## intermetallic Pt$_4$Sn in No. 87
HSE06 results
remark: without LO-TO splitting
highest Γ-point phonon frequency: 158 cm^-1

## zinc bromide ZnBr$_3$ in No. 5, in the HgBr$_3$ lattice
PBEsol results
remark: without LO-TO splitting
highest Γ-point phonon frequency: 219 cm^-1

## Mg$_2$La$_2$Au$_2$Si$_3$Ge in No. 5
PET-MAD-S 1.6 (machine-learned potential) results
remark: without LO-TO splitting
highest Γ-point phonon frequency: 377 cm^-1

## VPt3 in Pm-3m
PBEsol results
remark: without LO-TO splitting
highest Γ-point phonon frequency: 186 cm^-1

## sodium palladium oxide Na$_2$Pd$_3$O$_4$ in No. 71, ε = +2% along [001], all other strain components zero
PBEsol results
remark: without LO-TO splitting
highest Γ-point phonon frequency: 562 cm^-1

## intermetallic Ca$_2$La$_2$Ru in No. 123
vdW-DF-C09 results
remark: without LO-TO splitting
highest Γ-point phonon frequency: 214 cm^-1

## platinum telluride PtTe in No. 160
HSE06 results
remark: without LO-TO splitting
highest Γ-point phonon frequency: 197 cm^-1
experiment: PtTe (R-3m): highest zone-centre phonon = 185.1 cm⁻¹ (film, Raman)

## LuH$_2$S$_2$Cl in No. 11
MACE-MPA-0 (machine-learned potential) results
remark: doubtful: it relaxed to a cell whose proportions differ from the given one's by over 8%; without LO-TO splitting
highest Γ-point phonon frequency: 2533 cm^-1